DFT results

When Rh3IrHf4As4 (P-43m, cubic) is calculated with DFT (PBEsol), the formation energy is -0.96 eV/atom.

When UPtGa (P-62m) is calculated with DFT (PBEsol), the formation energy is -0.54 eV/atom.

When CdRbSbBr3Cl3 (P1, triclinic) is calculated with PET-OMat-S (machine-learned potential), the formation energy is -1.26 eV/atom.

We ran DFT (r2SCAN) on wurtzite CdSe (P63mc) and found that its formation energy is -0.75 eV/atom. Experiment gives it a formation enthalpy of -147.7 kJ/mol (α, 298.15 K, second-law evaluation, Knudsen effusion vapour pressure).

When ordered MoSe1.5Te0.5 (C2/m, monoclinic) is calculated with DFT (r2SCAN) (remark: doubtful: it includes the strain energy of another functional's geometry), the formation energy is -0.61 eV/atom.

When SnCdYb (P-62m, hexagonal) is calculated with SevenNet-0 (machine-learned potential), the formation energy is -0.56 eV/atom.

When Mg5HfAg4 (P4/mmm) is calculated with PET-OMAD-S (machine-learned potential), the formation energy is -0.15 eV/atom.

When Nb5Ga3 (I4/mcm) is calculated with hybrid DFT (HSE06) (remark: doubtful: it includes the strain energy of another functional's geometry), the formation energy is -0.44 eV/atom. When Nb5Ga3 (I4/mcm) is measured, the formation enthalpy is -212 kJ/mol (give or take 0.018, by direct synthesis calorimetry).

When a sheet of Ge4S6TeSe is calculated with PET-OMat-S (machine-learned potential), the formation energy is -0.15 eV/atom.

When RbK2I3 (Immm) is calculated with hybrid DFT (HSE06), the formation energy is -1.70 eV/atom.

When InPt4 (I4/m, tetragonal) is calculated with PET-OMAD-S (machine-learned potential), the formation energy is -0.22 eV/atom.

We ran DFT (r2SCAN) on WZnCd2O6 (P21/c, monoclinic) and found that its formation energy is -1.77 eV/atom.

We ran DFT (PBEsol) on Al6Ag2NiCo3 (I4mm, tetragonal) and found that its formation energy is -0.44 eV/atom.

We ran PET-OMat-S (machine-learned potential) on Ni3Rh (Pm-3m, cubic) and found that its formation energy is 0.04 eV/atom.

We ran PET-MAD-S 1.6 (machine-learned potential) on ZrIrAs (P-6m2) and found that its formation energy is -0.87 eV/atom.

We ran DFT (PBEsol) on Rh7Ni2 (P-31m) and found that its formation energy is 0.05 eV/atom.